* Pb2SnTiO6 (space group P4mm): GGA-PBEsol elastic stiffness constant C13 84.48 GPa, elastic stiffness constant C33 130.9 GPa, elastic stiffness constant C44 41.53 GPa, Poisson's ratio (Hill) 0.303, longitudinal sound velocity vl (polycrystalline) 4.795 km s⁻¹, vt (polycrystal) 2.551 km s⁻¹
* LiBS2 (space group P3m1): DFT-LDA elastic stiffness constant C13 24.09 GPa, elastic stiffness constant C33 135.0 GPa, elastic stiffness constant C44 11.96 GPa, Poisson's ratio (Hill) 0.353, longitudinal sound velocity vl (polycrystalline) 6.424 km s⁻¹, vt (polycrystal) 3.063 km s⁻¹
* ordered AlAs0.5Sb0.5 (space group R3m): optB88-vdW elastic stiffness constant C13 26.60 GPa, elastic stiffness constant C33 116.6 GPa, elastic stiffness constant C44 30.83 GPa, Poisson's ratio (Hill) 0.241, Vickers hardness (empirical model) 5.241 GPa, longitudinal sound velocity vl (polycrystalline) 5.127 km s⁻¹
* ordered Mg0.5Zn0.5Se (space group P3m1): GGA-PBEsol elastic stiffness constant C13 36.32 GPa, elastic stiffness constant C33 98.20 GPa, elastic stiffness constant C44 14.92 GPa, Poisson's ratio (Hill) 0.344, longitudinal sound velocity vl (polycrystalline) 4.361 km s⁻¹, vt (polycrystal) 2.128 km s⁻¹
* NbAs2 (space group I4/mmm): GGA-PBEsol elastic stiffness constant C13 76.93 GPa, elastic stiffness constant C33 311.5 GPa, elastic stiffness constant C44 85.21 GPa, Poisson's ratio (Hill) 0.232, longitudinal sound velocity vl (polycrystalline) 5.904 km s⁻¹, vt (polycrystal) 3.487 km s⁻¹
* ω-Zr: PW91 elastic stiffness constant C13 49.94 GPa, elastic stiffness constant C33 202.6 GPa, elastic stiffness constant C44 33.99 GPa, Poisson's ratio (Hill) 0.302, longitudinal sound velocity vl (polycrystalline) 4.922 km s⁻¹, vt (polycrystal) 2.620 km s⁻¹ [measured: Poisson's ratio = 0.311 (ultrasonic velocities), longitudinal speed of sound = 4.996 km/s (polycrystal, ultrasonic interferometry at about 7-11 GPa), transverse speed of sound = 2.616 km/s (polycrystal, ultrasonic interferometry at about 7-11 GPa)]
* V2SiC (space group P4/mmm): r²SCAN elastic stiffness constant C13 84.50 GPa, elastic stiffness constant C33 409.0 GPa, elastic stiffness constant C44 61.37 GPa, Poisson's ratio (Hill) 0.286, longitudinal sound velocity vl (polycrystalline) 8.068 km s⁻¹, vt (polycrystal) 4.417 km s⁻¹
* CuGaS2 (space group P6_3/mmc): GGA-PBEsol elastic stiffness constant C13 49.28 GPa, elastic stiffness constant C33 294.4 GPa, elastic stiffness constant C44 4.01 GPa, Poisson's ratio (Hill) 0.381
* WMo3S8 (space group P-6m2): rev-vdW-DF2 elastic stiffness constant C13 11.06 GPa, elastic stiffness constant C33 52.77 GPa, elastic stiffness constant C44 17.32 GPa, Poisson's ratio (Hill) 0.213
* YAlN2 (space group P3m1): GGA-PBEsol elastic stiffness constant C13 113.8 GPa, elastic stiffness constant C33 206.1 GPa, elastic stiffness constant C44 35.06 GPa, Poisson's ratio (Hill) 0.360, longitudinal sound velocity vl (polycrystalline) 6.779 km s⁻¹, vt (polycrystal) 3.167 km s⁻¹
* Ti2CN (space group P4/mmm): GGA-PBE elastic stiffness constant C13 126.0 GPa, elastic stiffness constant C33 543.9 GPa, elastic stiffness constant C44 192.7 GPa
* Mg3SSe2 (space group P3m1): GGA-PBE elastic stiffness constant C13 31.33 GPa, elastic stiffness constant C33 83.30 GPa, elastic stiffness constant C44 14.81 GPa, Poisson's ratio (Hill) 0.340, longitudinal sound velocity vl (polycrystalline) 5.012 km s⁻¹, vt (polycrystal) 2.468 km s⁻¹
* LaAgZn (space group P-6m2): vdW-DF elastic stiffness constant C13 37.62 GPa, elastic stiffness constant C33 49.69 GPa, elastic stiffness constant C44 22.37 GPa, Poisson's ratio (Hill) 0.316, longitudinal sound velocity vl (polycrystalline) 3.348 km s⁻¹, vt (polycrystal) 1.737 km s⁻¹
* InAlN2 (space group P3m1): DFT-LDA elastic stiffness constant C13 98.99 GPa, elastic stiffness constant C33 351.7 GPa, elastic stiffness constant C44 65.36 GPa, Poisson's ratio (Hill) 0.295, Vickers hardness (empirical model) 12.00 GPa, longitudinal sound velocity vl (polycrystalline) 7.009 km s⁻¹
* AlB2-type YB2: r²SCAN elastic stiffness constant C13 77.68 GPa, elastic stiffness constant C33 357.9 GPa, elastic stiffness constant C44 167.8 GPa, Poisson's ratio (Hill) 0.142, longitudinal sound velocity vl (polycrystalline) 8.648 km s⁻¹, vt (polycrystal) 5.585 km s⁻¹
* Sc2Ge2S5 (space group P-3m1): DFT-LDA elastic stiffness constant C13 25.91 GPa, elastic stiffness constant C33 75.82 GPa, elastic stiffness constant C44 19.35 GPa
* InS (space group P63/mmc): PBE+D3(BJ) elastic stiffness constant C13 14.14 GPa, elastic stiffness constant C33 40.72 GPa, elastic stiffness constant C44 10.31 GPa, Poisson's ratio (Hill) 0.273
* Sn2ZrTiO4S2 (space group I4mm): DFT-LDA elastic stiffness constant C13 79.19 GPa, elastic stiffness constant C33 92.21 GPa, elastic stiffness constant C44 23.62 GPa
* WC-type MoN: GGA-PBE elastic stiffness constant C13 216.9 GPa, elastic stiffness constant C33 726.5 GPa, elastic stiffness constant C44 117.3 GPa, orientationally averaged unscreened plasma frequency 7.551 eV, ħω_p,ab 7.115 eV, intraband plasma frequency ωp (E ∥ c) 8.356 eV
* Cd6S3Se2Te (space group P31m): GGA-PBE elastic stiffness constant C13 32.52 GPa, elastic stiffness constant C33 77.40 GPa, elastic stiffness constant C44 12.89 GPa
* NbSeF2 (space group P4/mmm): GGA-PBEsol elastic stiffness constant C13 20.61 GPa, elastic stiffness constant C33 313.2 GPa, elastic stiffness constant C44 25.77 GPa, Poisson's ratio (Hill) 0.316, longitudinal sound velocity vl (polycrystalline) 6.076 km s⁻¹, vt (polycrystal) 3.149 km s⁻¹
* Sn2CGe (space group P-4m2): GGA-PBEsol elastic stiffness constant C13 57.95 GPa, elastic stiffness constant C33 119.6 GPa, elastic stiffness constant C44 50.22 GPa, Poisson's ratio (Hill) 0.291, Vickers hardness (empirical model) 5.721 GPa, longitudinal sound velocity vl (polycrystalline) 4.564 km s⁻¹
* ordered Ge1.5Sn1.5N4 (space group R-3m): GGA-PBEsol elastic stiffness constant C13 91.16 GPa, elastic stiffness constant C33 428.6 GPa, elastic stiffness constant C44 115.5 GPa, Poisson's ratio (Hill) 0.230, Vickers hardness (empirical model) 19.62 GPa, longitudinal sound velocity vl (polycrystalline) 7.261 km s⁻¹
* HgMg2Te3 (space group P3m1): GGA-PBEsol elastic stiffness constant C13 25.97 GPa, elastic stiffness constant C33 58.85 GPa, elastic stiffness constant C44 10.53 GPa